DFT results

Formula & Symmetry & System & Theory & Remark & Result & experiment \\
\hline
Hg$_3$CdTe$_4$ & Cm & - & GGA-PBE & - & mean atomic volume 37.1 A^3/atom & - \\
NiPdPtFe$_3$ & Amm2 & - & GGA-PBE & - & mean atomic volume 13.1 A^3/atom & - \\
cubic zirconium monocarbide & - & - & GGA-PBEsol & - & ΔH$_f$ -0.94 eV/atom & formation enthalpy = -202.1 kJ/mol (cubic, NaCl-type) \\
Zn$_4$MgS$_4$Se & R3m & - & PET-MAD-S 1.6 (machine-learned potential) & - & shear modulus (VRH average) 29.61 GPa; Young's modulus (Voigt–Reuss–Hill average) 77.59 GPa; elastic constant C$_{11}$ 110.8 GPa; elastic constant C$_{12}$ 51.47 GPa; elastic constant C$_{13}$ 40.37 GPa; elastic constant C$_{33}$ 127.0 GPa & - \\
FeLaPS & P4/nmm & - & r²SCAN & doubtful: it includes the strain energy of another functional's geometry & ΔH$_f$ -1.08 eV/atom & - \\
Lu$_2$Si$_2$O$_7$ (lutetium disilicate) & P2$_1$/m & - & GGA-PBEsol & - & bulk modulus K 118 GPa & - \\
Cs2TlBiBr6 & Fm-3m & - & HSE & - & theoretical direct gap E$_g$,dir 2.326 eV & - \\
Mg$_2$Br$_3$I & P3m1 & uniaxially strained by +3% along [11$\bar{2}$0], zero transverse strain & PBE+D3(BJ) & - & mean NN distance 2.711 Å; shortest bond length from I to its first coordination sphere 2.856 Å; longest I–neighbour distance in the first coordination sphere 2.885 Å & - \\
ScLuO$_2$Br$_2$ & P4mm & -2.4% (001) biaxial strain & PBE+D3(BJ) & without LO-TO splitting & highest Γ-point phonon frequency 621 cm-1 & - \\
anatase (titania) & - & P = 12 GPa & GGA-PBEsol & - & lowest ω$_{opt}$(Γ) (< 0 if imaginary) 153.1 cm-1; mean high-frequency relative permittivity 6.723; long-wavelength index of refraction (isotropic average) 2.593; Δn (n$_e$ − n$_o$) -0.146 & TiO2 (anatase, I41/amd) at ambient pressure: electronic permittivity = 6.25 (single crystal, from square of refractive index), refractive index = 2.52 (mean index), size of the birefringence = 0.073 (at 589 nm, uniaxial negative) \\
GaInSe$_2$ & - & two-dimensional (2D) nanosheet, both in-plane lattice constants changed by +4% & PBE+D3(BJ) & doubtful & valence band maximum below the vacuum level 5.80 eV & - \\
NbMoS3Se & P3m1 & - & DFT-LDA & doubtful: it includes the strain energy of another functional's geometry & ΔH$_f$ -1.14 eV/atom & - \\
Si2CGe & P3m1 & -3% biaxial strain in the (0001) plane & PET-OMAD-S (machine-learned potential) & - & mean atomic volume 14.6 A^3/atom & - \\
Zr$_4$HfCN$_4$ & R3m & +1.5% (0001) biaxial strain & GGA-PBE & - & mean atomic volume 12.5 A^3/atom & - \\
GaZn$_3$N & Pm$\bar{3}$m & - & PET-OMAD-S (machine-learned potential) & - & lowest ω$_{opt}$(Γ) (< 0 if imaginary) -73.05 cm-1 & - \\
GeBi2Te4 & I-4m2 & - & GGA-PBE & - & mean atomic volume 34.4 A^3/atom & GeBi2Te4 (R-3m): volume = 29.61 Å³/atom (diffraction) \\